Computed values

lithium hydroxide (LiOH) [No. 129] by revPBE+D3 => volume 8.1 Å³/atom [experimental value: volume = 9.08 Å³/atom (diffraction)]
scacchite (MnCl2) [R-3m] by vdW-DF3-opt2 => volume 22.1 Å³/atom
tetragonal gamma-lithium aluminate by BLYP => volume 10.9 Å³/atom [experimental value: volume = 10.52 Å³/atom (diffraction)]
BiO(IO3) [Pca21] by rVV10 => volume 15.4 Å³/atom [experimental value: volume = 14.96 Å³/atom (296 K, diffraction)]
SrIn2As2 [No. 194] by r2SCAN0 => volume 28.1 Å³/atom
Fe2B2O5 [P-1] by rVV10 => volume 9.9 Å³/atom
baddeleyite-type hafnium oxide by SCAN => volume 11.4 Å³/atom [experimental value: volume = 11.53 Å³/atom (diffraction)]
cubic europium titanate by r2SCAN+D4 => volume 11.8 Å³/atom [experimental value: volume = 11.91 Å³/atom (diffraction)]
Na2Be4(B2O5)(BO3)2 [No. 1] by B3LYP => volume 9.8 Å³/atom
RbPSe6 [No. 29] by optB88-vdW => volume 29.0 Å³/atom [experimental value: volume = 28.92 Å³/atom (293 K, diffraction)]
BiVO2(SeO3)2 [No. 14] by vdW-DF2 => volume 15.0 Å³/atom [experimental value: volume = 13.71 Å³/atom (293 K, diffraction)]
L12 YPd3 by r2SCAN => volume 17.3 Å³/atom [experimental value: volume = 16.89 Å³/atom (diffraction)]
YGa [No. 63] by vdW-DF2 => volume 25.5 Å³/atom [experimental value: volume = 23.79 Å³/atom (diffraction)]
BiPS4 [Ibca] by HSE06+D3 => volume 22.7 Å³/atom [experimental value: volume = 24.13 Å³/atom (diffraction)]
Ba2SmInTe5 [Cmc21] by rVV10 => volume 37.8 Å³/atom [experimental value: volume = 35.76 Å³/atom (153 K, diffraction)]
marcasite-type osmium diphosphide by vdW-DF-cx => volume 14.7 Å³/atom [experimental value: volume = 14.64 Å³/atom (diffraction)]
Zr2Ga [No. 140] by PBEsol => volume 19.7 Å³/atom [experimental value: volume = 20.39 Å³/atom (diffraction)]
Na2ZnGe2S6 [Cc] by rev-vdW-DF2 => volume 23.1 Å³/atom [experimental value: volume = 22.68 Å³/atom (293 K, diffraction)]
orthorhombic PdS2 [Pbca] by B3LYP (remark: it relaxed far from the starting structure) => volume 40.6 Å³/atom [experimental value: volume = 18.99 Å³/atom (diffraction)]
Heusler Ni2TiGa [No. 225] by optB88-vdW => volume 12.7 Å³/atom [experimental value: volume = 12.71 Å³/atom (diffraction)]
SrAuSi3 [No. 107] by HSE06 => volume 19.4 Å³/atom
antimony pentoxide (Sb2O5) [No. 15] by PBEsol => volume 11.6 Å³/atom [experimental value: volume = 11.37 Å³/atom (diffraction)]
α-diniobium carbide [No. 62] by HSE06 => volume 13.8 Å³/atom
olivine-type cadmium orthogermanate [No. 62] by vdW-DF2 => volume 15.1 Å³/atom [experimental value: volume = 13.54 Å³/atom (diffraction)]
calcium carbide (CaC2) [No. 139] by r2SCAN-L => volume 15.6 Å³/atom [experimental value: CaC2 (P-1): volume = 16.32 Å³/atom (diffraction)]
monoclinic molybdenum dioxide by revPBE => volume 11.3 Å³/atom [experimental value: volume = 10.96 Å³/atom (diffraction)]
delta3-molybdenum mononitride by LAK => volume 10.3 Å³/atom [experimental value: volume = 10.01 Å³/atom (diffraction)]
CsCeCdSe3 [No. 63] by r2SCAN+D4 => volume 33.5 Å³/atom [experimental value: volume = 32.91 Å³/atom (153 K, diffraction)]
B1 lanthanum monotelluride by vdW-DF-cx => volume 32.9 Å³/atom [experimental value: volume = 32.91 Å³/atom (diffraction)]
CsHoZnTe3 [No. 63] by LAK => volume 37.9 Å³/atom [experimental value: volume = 35.31 Å³/atom (153 K, diffraction)]
corundum-type chromia by optB88-vdW => volume 9.7 Å³/atom [experimental value: volume = 9.62 Å³/atom (diffraction)]
cubic rubidium hexaiodotellurate by r2SCAN0 => volume 44.6 Å³/atom